First-principles data

[r2SCAN+rVV10] C6H18I2N2 (P21/c): effective hole mass mh along the reciprocal axis a* = 1.1 m_0, hole effective mass along [001] = 9.0 m_0, mh* (∥ b) = 31 m_0
[r²SCAN] tetragonal Mg4Y3 (I4/mmm, #139): cell volume per atom = 27 Å³ per atom
[r²SCAN] tetragonal BiIn2Sc5 (I4/mcm, #140): main component Vzz of the EFG tensor at In = -8.55 ×10²¹ V/m², asymmetry parameter η of the In EFG tensor = 0.64, modulus of the indium nuclear quadrupole coupling e²Qq/h = 160 MHz, highest nuclear quadrupole resonance frequency of indium = 25.7 MHz, main component Vzz of the EFG tensor at Bi = -26.1 ×10²¹ V/m², asymmetry parameter η of the Bi EFG tensor = 0.00
[r²SCAN] orthorhombic Ir5NbZr6 (Cmmm, #65): ε1 at 633 nm = -4.0, imaginary part of the relative permittivity at 633 nm = 26
[r²SCAN] tetragonal O6RhSr2Zn (I4/m, #87): enthalpy of formation = -1.9 eV/atom
[r²SCAN] monoclinic C3Co3Mn4Sc2 (C2/c, #15): bulk resistivity times mean free path along the axis where the product is largest = 165 ×10⁻¹⁶ Ω m²
[r2SCAN+U] rhombohedral Fe4NiO8Zn (R3m, #160): volume magnetization μ0M = 0.94 T; vs measured: Ni0.5Zn0.5Fe2O4 (alloy, spinel, Fd-3m): saturation magnetisation 0.4946 T (ceramic, at 10 kOe, 1.11% porosity, vibrating sample magnetometer)
[HSE06] tetragonal AgO (P42/mmc, #131): calculated band gap = 0.0 eV; vs measured: AgO (P21/c): band gap 1.0 eV (lower end of a quoted experimental range)
[r²SCAN] tetragonal AgCaCuGa2 (I-4m2, #119): per-atom electron population of the occupied Cu(3d) states = 9.7, centre of gravity of the occupied Cu 3d states with respect to the Fermi energy = -3.02 eV, per-atom electron population of the occupied Ag(4d) states = 9.7, centre of gravity of the occupied Ag 4d states with respect to the Fermi energy = -5.45 eV, per-atom electron population of the occupied Ga(4s) states = 1.4, centre of gravity of the occupied Ga 4s states with respect to the Fermi energy = -6.53 eV
[r²SCAN] cubic IrTaTiW (F-43m, #216): ε1 at 633 nm = 9.4, imaginary part of the relative permittivity at 633 nm = 55
[r²SCAN] monoclinic Pd8Ti2Zn (C2/m, #12): ε1 at 633 nm = 0.62, imaginary part of the relative permittivity at 633 nm = 28
[r²SCAN] cubic H6KRuY (F-43m, #216): average Bader volume of K = 15.7 Å³, average Bader volume of Y = 15.8 Å³, average Bader volume of Ru = 16.6 Å³, average Bader volume of H = 8.1 Å³